With PET-MAD-S 1.6 (machine-learned potential), we obtain for intermetallic IrGa (space group R-3m) an E_form of -0.40 eV/atom. As measured, IrGa (Pm-3m) has a formation enthalpy of -86.6 kJ/mol (give or take 0.019, by direct synthesis calorimetry).
With GGA-PBEsol, we obtain for V4GaGeC2 (space group P-6m2) an E_form of -0.57 eV/atom.
Calculations on NaLi2AcBi2 (space group P-3m1) with mBEEF yield an E_form of -0.77 eV/atom.
With GGA-PBEsol, we obtain for manganese iron nitride (MnFe₃N₄) (space group P-43m) (remark: doubtful: two programs disagree under PBEsol) an E_form of -0.26 eV/atom.